First-principles data

1. MnGa2S4 (I-4), -3% biaxial strain in the (001) plane: PBEsol atomic volume 20.4 A^3/atom; vs expt.: unstrained MnGa2S4 (C2/c): volume = 20.77 Å³/atom (diffraction)
2. Sr<sub>3</sub>Sc<sub>2</sub>O<sub>7</sub> (I4/mmm): HSE06 atomic volume 14.5 A^3/atom
3. TiO<sub>2</sub> (Pnma): r²SCAN atomic volume 9.8 A^3/atom; vs expt.: volume = 11.43 Å³/atom (diffraction)
4. Ga5PAs4 (I-4m2), -1.6% biaxial strain in the (001) plane: GFN1-xTB (tight binding) atomic volume 23.3 A^3/atom
5. BaCu2O3 (Cmmm): LDA atomic volume 14.3 A^3/atom
6. Ti<sub>3</sub>Cu (Pm-3n): EAM (force field) atomic volume 16.5 A^3/atom; vs expt.: Ti3Cu (P4/mmm): volume = 15.53 Å³/atom (diffraction)
7. Zr<sub>4</sub>CN<sub>2</sub> (I4/mmm): r²SCAN+SOC atomic volume 14.2 A^3/atom
8. Ti<sub>3</sub>IrRh<sub>2</sub> (P4/mmm): PBEsol atomic volume 14.5 A^3/atom
9. Sr2Al3GaS4Se4 (Pm): r²SCAN+D4 atomic volume 25.0 A^3/atom
10. Na2AgAsTe4 (I-4): rev-vdW-DF2 atomic volume 32.0 A^3/atom
11. RbHS (P2<sub>1</sub>/m), -0.75% (010) biaxial strain: PBEsol atomic volume 25.3 A^3/atom
12. Ga<sub>2</sub>NP (R3m): PET-OMat-S (machine-learned potential) atomic volume 16.1 A^3/atom